Simulation summary

Formula	Symmetry	System	Method	Remark	Result	experiment
MoTiSnS$_6$	Cm	-	DFT-LDA	-	E$_{form}$ -0.9 eV atom⁻¹	-
ordered Sn$_{1.5}$Ge$_{2.5}$C	Imm2	biaxial ε$_∥$ = -3%, (001) plane	MACE-MPA-0 (machine-learned potential)	-	volume per atom 21 Å³ per atom	-
La3Sc2N5	C2/m	at 6 GPa	GGA-PBEsol	-	cell length a 11.66 Å; cell parameter along the b axis 3.416 Å; c 8.488 Å; crystal density 6.525 g/cm^3; mean distance to the closest neighbouring atom 2.322 Å; shortest Sc–neighbor distance in the first coordination shell 2.214 Å	-
Zn$_3$CdMg$_2$Se$_6$	P3m1	biaxial ε$_∥$ = +1%, (11$\bar{2}$0) plane	WC	-	hole effective mass (harmonic mean over directions) 0.396 m₀; elastic strain energy 1.325 meV atom⁻¹; average of the two in-plane principal stresses (tension taken as positive) 0.836 GPa	-
TiMg$_2$GeO$_6$	R3	-	PBEsol0	-	calculated minimum direct band gap 5.619 eV	-
ordered Sn$_{0.25}$Si$_{0.75}$	P$\bar{4}$m2	constrained to the GeSi$_3$ lattice	GGA-PBE	without LO-TO splitting	ω$_{max}$(Γ) 518 cm⁻¹	-
CaMgZn4As4	P2/m	-2.4% biaxial strain in the (001) plane	GGA-PBEsol	-	largest Zn–ligand distance in the first coordination shell 2.911 Å; strain perpendicular to the (001) plane 1.623 %	-
strontium nitride chloride (Sr$_2$NCl)	R$\bar{3}$m	-	r²SCAN	-	volume per atom 23 Å³ per atom	volume 22.81 Å³/atom (diffraction)
chromium silicon tritelluride (CrSiTe$_3$)	-	sheet, +3% in-plane biaxial strain	RPBE	-	CBM depth below vacuum 4.4 eV	-
sodium cobalt oxide (NaCoO$_2$)	P$\bar{3}$m1	-	vdW-DF-cx	doubtful: it includes the strain energy of another functional's geometry	E$_{form}$ -1.5 eV atom⁻¹	-
Bi3Se4	-	sheet	rSCAN	-	E$_{vac}$ − E$_F$ 4.7 eV	-
FeCd$_2$GeO$_5$	P4/nmm	-	PBE+U	-	volume per atom 14 Å³ per atom	-
NiPdCoFe	Pmmm	shear strain of +2.4% between the [001] and [100] directions	GGA-PBEsol	-	density of states N(E) averaged over approximately E$_F$ ± 0.2 eV 0.728 states/eV per atom; spin polarization ratio near the Fermi energy -61.28 %; maximum site-projected spin moment 2.848 μ_B; elastic strain energy 2.832 meV atom⁻¹; shear component of the stress tensor 3.261 GPa	-
NbZr$_7$C$_4$	R3m	-	SevenNet-l3i5 (machine-learned potential)	-	elastic tensor component C$_{44}$ 38.27 GPa	-
barium disulfide (BaS$_2$)	C2/c	-	r²SCAN	-	volume per atom 30 Å³ per atom	volume 29.04 Å³/atom (diffraction)
SnVS$_4$	-	sheet	DFT-LDA	-	density of states N(E) averaged over approximately E$_F$ ± 0.2 eV 0.521 states/eV per atom; spin polarization ratio near the Fermi energy 5.33 %; maximum site-projected spin moment 0.205 μ_B	-
GeBiSb$_3$Te$_7$	P3m1	biaxial ε$_∥$ = +0.75%, (0001) plane	r2SCAN+rVV10	-	volume per atom 32 Å³ per atom	-
SnFeBa$_2$O$_6$	P4/mmm	-	GGA-PBE	doubtful	density of states N(E) averaged over approximately E$_F$ ± 0.2 eV 0.098 states/eV per atom; spin polarization ratio near the Fermi energy 27.58 %	-
normal spinel magnesium orthostannate	-	at a pressure of 2.5 GPa	DFT-LDA	-	volume per atom 11 Å³ per atom	-
Zn$_3$Cs$_2$N$_2$Te	P6/mmm	-	MACE-MPA-0 (machine-learned potential)	-	E$_{form}$ -0.2 eV atom⁻¹	-
Al$_3$PAs$_2$	I$\bar{4}$m2	-	DFT-LDA	-	hole effective mass (harmonic mean over directions) 0.273 m₀; Hill-averaged shear modulus G$_H$ 44.94 GPa; Young's modulus E in the Hill approximation 113.3 GPa; elastic tensor component C$_{11}$ 148.0 GPa; elastic tensor component C$_{12}$ 30.98 GPa	-
MnHg	Pm-3m	on the lattice of MnZn	MS2	-	magnetic moment 1.5 Bohr magnetons per atom	-
ScInGa2O6	Cm	-	r²SCAN	doubtful: it includes the strain energy of another functional's geometry	E$_{form}$ -2.3 eV atom⁻¹	-
Pb2TiSnO6	I4mm	+1.5% biaxial strain in the (001) plane	GGA-PBE	-	strain perpendicular to the (001) plane -3.175 %	-
cubic perovskite MoBaO$_3$	Pm$\bar{3}$m	at a pressure of 10 GPa	PW91+U	-	volume per atom 13 Å³ per atom	-
In2WO6	P42/mnm	-1% biaxial strain in the (001) plane	GGA-PBE	-	elastic strain energy 2.249 meV atom⁻¹; average of the two in-plane principal stresses (tension taken as positive) -2.877 GPa	-
GeC	P63/mmc	started as NiAs type	rev-vdW-DF2	-	calculated band gap E$_g$ 0.0 eV	-
FeSO4	Pnma	+3% uniaxial strain along [001]	B3LYP	-	magnetic moment 0.7 Bohr magnetons per atom	-
NbRu3Al2	P-3m1	-	PET-OMat-S (machine-learned potential)	-	lowest q = 0 optical phonon frequency ν$_{opt}$ (minus sign if imaginary) 165.2 cm⁻¹	-
thallium(I) hexafluorosilicate (Tl$_2$SiF$_6$)	Fm$\bar{3}$m	-	GGA-PBEsol	-	volume per atom 17 Å³ per atom	-
HfTaC$_2$	P4/mmm	constrained to the TaNbC$_2$ lattice	PET-OMat-S (machine-learned potential)	without LO-TO splitting	ω$_{max}$(Γ) 654 cm⁻¹	-
Ti$_2$PbBaO$_6$	Imm2	-	GGA-PBEsol	-	calculated band gap E$_g$ 2.2 eV	-